Computed values

- KY(TeO3)2 in Pnma, r2SCAN-optimized structure: evGW0 calculated Eg (direct) 5.55 eV
- NaV2O4 in C2/c: revPBE+D3 spin magnetic moment μS on the vanadium atom 0.98 μ_B
- TmAu2 in I4/mmm: MS2 lattice parameter along the a axis 3.630 Å, cell parameter along the c axis 8.850 Å; vs measured: a = 3.648, c = 8.9 Å (MoSi2 type)
- α-germanium selenide: r2SCAN+rVV10 cell volume per atom 23.6 Å3/atom; vs measured: volume = 22.91 Å³/atom (diffraction)
- rock-salt BaO in Fm-3m: HSE06+D3 bulk modulus K 83 GPa; vs measured: bulk modulus = 73.97 GPa (rock salt, 296 K, adiabatic, Hill average of single-crystal constants, ultrasonic pulse)
- SmBiW2O9 in Pnma, r2SCAN-optimized structure: CAM-B3LYP (remark: 4f levels left out) calculated Eg (direct) 7.51 eV
- TlHgCl3 in Pnma: r2SCANh calculated bandgap energy 3.79 eV; vs measured: band gap = 2.74 eV (single crystal, 292 K, optical absorption edge)
- Ba3MgTa2O9 in P-3m1: DFT-HSE06 formation energy per atom -3.12 eV/atom
- wolframite-type zinc tungstate: r2SCAN+rVV10 cell volume per atom 10.8 Å3/atom; vs measured: volume = 11.03 Å³/atom (diffraction)
- titanium dibromide in P-3m1: HSE06+D3 calculated Eg (direct) 2.62 eV
- chalcopyrite copper aluminum diselenide: DFT-r2SCAN cell volume per atom 21.6 Å3/atom; vs measured: volume = 21.54 Å³/atom (diffraction)
- copper: r2SCAN+D3 polycrystalline shear modulus G 62.9 GPa, Young's modulus (isotropic average) 169 GPa, polycrystalline Poisson's ratio ν 0.341, c11 217 GPa, c12 156 GPa, c13 156 GPa; vs measured: shear modulus = 48 GPa (polycrystal, 293 K), Young's modulus = 120 GPa (293 K, soft), Poisson's ratio = 0.33 (fcc, polycrystal), C11 = 170 GPa (fcc, single crystal, listed beside 0 K calculations), C12 = 121.4 GPa (fcc)
- gadolinium orthoferrite (GdFeO3): rev-vdW-DF2 c33 261 GPa, c44 80.0 GPa, c66 104 GPa
- half-Heusler LuPtBi in F-43m: DFT (LDA) vL 3.57 km/s, shear wave velocity 1.86 km/s, Debye temperature 217 K; vs measured: Debye temperature = 190 K (cubic half-Heusler, calorimetric, specific heat)
- zinc-blende GaP in F-43m: DFT-PBE formation energy per atom -0.43 eV/atom; vs measured: formation enthalpy = -24.8 kcal/mol (sphalerite, 298 K, from cell with red phosphorus, emf)
- Rh2VSn in I4/mmm: vdW-DF2 cell volume per atom 16.7 Å3/atom; vs measured: volume = 15.04 Å³/atom (diffraction)
- akimotoite (magnesium metasilicate): optB86b-vdW bulk modulus K 198 GPa; vs measured: bulk modulus = 210 GPa (ilmenite)
- gamma-cesium lead iodide in Pnma, cell and ions relaxed in r2SCAN+rVV10: G0W0@r2SCAN calculated Eg (direct) 3.05 eV
- RuIn3 in P4_2/mnm, r2SCAN-optimized structure: G0W0@r2SCAN calculated bandgap energy 0.52 eV
- LiBa4Ga5Se12 in P-421c: DFT-HSE06 calculated Eg (direct) 2.86 eV
- Ru2MnGe in Fm-3m: DFT (LDA) (remark: in its own antiferromagnetic order) net magnetic moment μ 0.00 μB/atom
- cesium antimony iodide in P-3m1: revPBE formation energy per atom -0.91 eV/atom
- Ca10Ge16B6O51 in Pba2: BLYP lattice parameter along the a axis 15.444 Å, b-axis lattice constant 26.953 Å, cell parameter along the c axis 4.820 Å
- Ba4Ru3O10 in Cmce: DFT (LDA) lattice parameter along the a axis 5.631 Å, b-axis lattice constant 13.114 Å, cell parameter along the c axis 12.773 Å; vs measured: a = 5.776, b = 13.271, c = 13.083 Å (single crystal, 295 K, single-crystal X-ray diffraction, on the paper's own axes)